Computed values

r²SCAN predicts that FrPaF6 (R-3, no. 148) has a cell volume per atom of 20.3 Å^3/atom. r²SCAN+U predicts that V5P6O24Te (P1, no. 1) has a cell volume per atom of 12.2 Å^3/atom. r²SCAN+U predicts that CaNi(SeO4)2 (R-3, no. 148) has a cell volume per atom of 12.0 Å^3/atom. r²SCAN+rVV10 predicts that C20H15FN2O2 (P-1, no. 2) has a cell volume per atom of 9.3 Å^3/atom. r²SCAN gives Ca2MgGaN (P4/mmm, no. 123) a cell volume per atom of 20.3 Å^3/atom. r²SCAN+rVV10 predicts that FrDyTe4 (P4/nbm) has a cell volume per atom of 37.4 Å^3/atom. r²SCAN gives Au7GeBi2 (P-4m2, no. 115) a cell volume per atom of 21.0 Å^3/atom. r²SCAN gives Fe3Ge (Pmmn, no. 59) a cell volume per atom of 12.3 Å^3/atom. Measurements on Fe3Ge (P63/mmc) find a volume of 12.21 Å³/atom (diffraction). r²SCAN predicts that Sc3Pt2Ag3 (P-62m, no. 189) has a cell volume per atom of 18.9 Å^3/atom. r²SCAN predicts that Ba4ZnPu3O12 (P-1) has a cell volume per atom of 15.9 Å^3/atom. r²SCAN gives BaPd2Si (P6_3/mmc, no. 194) a cell volume per atom of 22.7 Å^3/atom. r²SCAN gives Mg2Au6Al (P4_2/mnm, no. 136) a cell volume per atom of 17.0 Å^3/atom.